First-principles data

Q: What does PET-OMAD-S+D3(BJ) (machine-learned potential) give for rock-salt NaBr (Fm-3m) (at 4 GPa)?
A: The volume is 22 Å³/atom.
Measurements on NaBr (Fm-3m) at ambient pressure find a volume of 26.64 Å³/atom (diffraction).

Q: What does LDA give for Ge3SiC2 (P3m1) (at 2 GPa)?
A: The volume is 14 Å³/atom.

Q: What does PBE give for tetragonal Ni9Pt2Co (P4/mmm, tetragonal)?
A: The volume is 12 Å³/atom.

Task: estimate the PBE result for BaSr2Ru3O9 (Cmmm) (-3% biaxial strain in the (100) plane).
Answer: volume 12 Å³/atom

Q: What does PBE give for half-Heusler MgCuSb (F-43m, cubic) (+0.75% biaxial strain in the (001) plane)?
A: The volume is 20 Å³/atom.
As measured, unstrained MgCuSb (F-43m) has a volume of 19.55 Å³/atom (diffraction).

Q: What does LDA give for cubic PbTaO3 (Pm-3m, cubic)?
A: The volume is 13 Å³/atom.

Q: What does PBE give for monoclinic SnSi3CGe3 (Cm, monoclinic)?
A: The volume is 20 Å³/atom.

Task: estimate the SevenNet-l3i5 (machine-learned potential) result for Ca6SiGeO2 (Imm2).
Answer: volume 21 Å³/atom